Calculated properties

We ran PET-OMat-S (machine-learned potential) on a sheet of Hf₂S₃Se₄Sn₂Te and found that its ΔE_mix vs. isostructural 2D HfSnS₂Se₂ and 2D HfSnTe₂Se₂ is -5.360 meV atom⁻¹.
When HfSi₄Ti (010) (Amm2, no. 38) (5.4 Å slab) is calculated with GGA-PBEsol, the density of states within about 0.2 eV of the Fermi energy is 0.822 states/eV per atom.
We ran HSE06@PBE on a sheet of SSeW (P-3m1, no. 164) (layer count 1) (remark: doubtful) and found that its EA is 3.65 eV.
We ran GGA-PBE on the neutral point defect V_{Fe} in FePd (R-3m, no. 166) (simulation box of 32 atoms) and found that its mean outward NN displacement Δr around the defect is 0.000 Å and its maximum change in position of a host atom is 0.056 Å.
We ran r²SCAN on the point defect Nb_{Zr} in CNZr₂ (R-3m, no. 166) (1 out of 14) and found that its density of states within about 0.4 eV of the Fermi energy is 0.249 states/eV per atom.
We ran HSE06@PBE on AlH3 (R-3c) and found that its computed electronic band gap is 3.25 eV. Experiment gives it an optical gap of 3.72 eV (powder, UV-vis diffuse reflectance absorption edge).
When the neutral point defect V_{In} in AgCuIn₄ (I422, no. 97) (simulation box of 24 atoms) is calculated with optB88-vdW, the density of states within about 0.4 eV of the Fermi energy is 0.410 states/eV per atom.
When a neutral Sc vacancy in ScInN2 (Pmn21) (32-atom cell) is calculated with r²SCAN, the net spin magnetisation per cell is 3 Bohr magnetons and the largest local spin magnetic moment μ_spin is 0.689 Bohr magnetons.
We ran GGA-PBE on MnFeGe2 (P21) and found that its V/N is 13.1 A^3/atom.
We ran GGA-PBEsol on HfSi₂Ti (010) (P2₁/m, no. 11) (5.6 Å slab) and found that its density of states within about 0.2 eV of the Fermi energy is 0.516 states/eV per atom.
We ran GGA-PBEsol on N₃Ti₂Zr (010) (Immm, no. 71) (8.8 Å slab) (remark: doubtful: it includes the strain energy of another functional's geometry) and found that its specific surface energy is 1.53 J/m^2.
We ran r²SCAN on NiPdSi₂ (Pmmn, no. 59) and found that its V/N is 12.9 A^3/atom.